Formula & Space group & System & measured & Theory & Remark & Result \\
\hline
Al3As5In3P & P1 & neutral In vacancy (site 3 of 3), 36-atom cell & - & GGA-PBEsol & - & calculated widest DOS gap near the Fermi level E_F 0.612 eV; calculated gap between the highest occupied and lowest unoccupied levels 0.000 eV \\
Cd3S2Se & P63mc & neutral Se vacancy, 36-atom cell & - & HSE & - & calculated widest DOS gap near the Fermi level E_F 1.855 eV; calculated gap between the highest occupied and lowest unoccupied levels 1.855 eV \\
S3Zr & P21/m & La substitutional on Zr, 1 in 8 & undoped S3Zr (ZrSe3 type, P21/m): optical gap 2.2 eV (optical absorption) & r2SCAN+D3(BJ) & - & calculated widest DOS gap near the Fermi level E_F 1.305 eV; calculated gap between the highest occupied and lowest unoccupied levels 0.000 eV \\
2H-AlCuO2 & - & Pt substitutional on Cu, 1 in 8 & - & HLE17 & - & calculated widest DOS gap near the Fermi level E_F 1.708 eV; calculated gap between the highest occupied and lowest unoccupied levels 0.000 eV \\
Cd8SSe7 & P3m1 & neutral Se vacancy (site 1 of 7), 48-atom cell & - & SOGGA11-X & - & calculated widest DOS gap near the Fermi level E_F 3.339 eV; calculated gap between the highest occupied and lowest unoccupied levels 3.339 eV \\
AlGa7SSe7 & P3m1 & Hg substitutional on Ga (site 4 of 7), 1 in 21 & - & HSE06+D3(BJ) & doubtful: a missing or small moment may come from starting with too little spin, or none & calculated widest DOS gap near the Fermi level E_F 1.308 eV; calculated gap between the highest occupied and lowest unoccupied levels 0.000 eV \\
SnS2 & I41/amd & Li substituting for Sn, 1 in 8 & undoped SnS2 (P-3m1): band gap 2.28 eV (single crystal, XPS and inverse photoemission) & SCAN+rVV10 & - & calculated widest DOS gap near the Fermi level E_F 1.224 eV; calculated gap between the highest occupied and lowest unoccupied levels 0.000 eV \\
H5K3Pt & P4/mbm & Au substitutional on Pt, 1 in 4 & - & HSE & - & calculated widest DOS gap near the Fermi level E_F 3.126 eV; calculated gap between the highest occupied and lowest unoccupied levels 0.700 eV; net spin magnetisation per cell 1 μB; maximum local spin moment 0.089 μB \\